MnFe3 (P4/mmm), +3% biaxial strain in the (100) plane by PBEsol → c-axis length 5.791 Å, mass per unit volume 8.357 g/cm3, ⟨dNN⟩ 2.429 Å, d_min(Mn–first shell) 2.424 Å, largest Mn–ligand distance in the first coordination shell 2.424 Å, out-of-plane strain normal to (100) -3.160 %
GeSi₂ (P3̄m1), -2.4% [11̄00] uniaxial strain by PET-MAD-S 1.6 (machine-learned potential) → wavenumber of the lowest-lying optical phonon at the Brillouin zone centre (negative if imaginary) 76.63 cm^-1
NbMoSe₂Te₂ (P6̄m2), under 4.5 GPa by vdW-DF-cx (remark: doubtful: the average over energy may be far from the value at the Fermi level itself, and can even change the other way) → D(E) averaged from about 0.2 eV below to about 0.2 eV above EF 0.826 states/eV per atom
RuCo₃NiSi₁₀ (Imm2), (001) biaxial strain, ε = +3% by LAK → D(E) averaged from about 0.4 eV below to about 0.4 eV above EF 0.340 states/eV per atom
Na₂IrO₃ (C2/m) by PBE → D(E) averaged from about 0.4 eV below to about 0.4 eV above EF 0.461 states/eV per atom, spin polarization near the Fermi level -43.24 %, largest single-site spin moment (m_max) 0.625 μ_B; vs measured: ordered moment = 0.22 μB (for Ir, zigzag order, neutron diffraction)
Ga₄TeSeS₂ (P3m1) by PBE+D3(BJ) → modulus of rigidity (Hill average) 20.25 GPa, Hill Young's modulus EH 50.03 GPa, c11 92.39 GPa, c12 26.26 GPa, c13 11.10 GPa, c33 36.27 GPa
HfTi (C2) by PBEsol → volume 19.1 Å^3/atom
Sc3GaO6 (R32), R32 order with 38% unlike pairs by LDA → mass per unit volume 4.613 g/cm3, ⟨dNN⟩ 1.996 Å, lattice parameter a 5.196 Å, c-axis length 27.77 Å
alpha-cristobalite-like CO₂ (P4₁2₁2), +1.5% [001] uniaxial strain by PW91 → calculated lowest direct bandgap 6.789 eV
TiGeSiO₆ (P2), (001) biaxial strain, ε = -1% by r2SCAN → largest Si–ligand distance in the first coordination shell 1.618 Å, out-of-plane strain normal to (001) 1.192 %
NbMo₃S₇Se (Pm), (001) biaxial strain, ε = -1.5% by rev-vdW-DF2 → volume 18.0 Å^3/atom
Cd₃ZnSe₄ (Pm) by PBEsol → volume 26.7 Å^3/atom
cubic SrCl₂ by r2SCAN → calculated lowest direct bandgap 6.007 eV; vs measured: band gap = 7.5 eV (Cl K and L2)
HfSnSi₂O₈ (Pm) by r2SCAN → conduction-band effective mass 0.53 m0
Hf₂ZrGeO₈ (Amm2) by PBE (remark: doubtful) → hole conductivity effective mass (directional harmonic mean) 1.879 m0
Al₃B₃N₅P (P3m1) by PBE+D3(BJ) → hole conductivity effective mass (directional harmonic mean) 0.509 m0, c11 333.1 GPa, c12 238.3 GPa, c13 -15.42 GPa, c33 18.56 GPa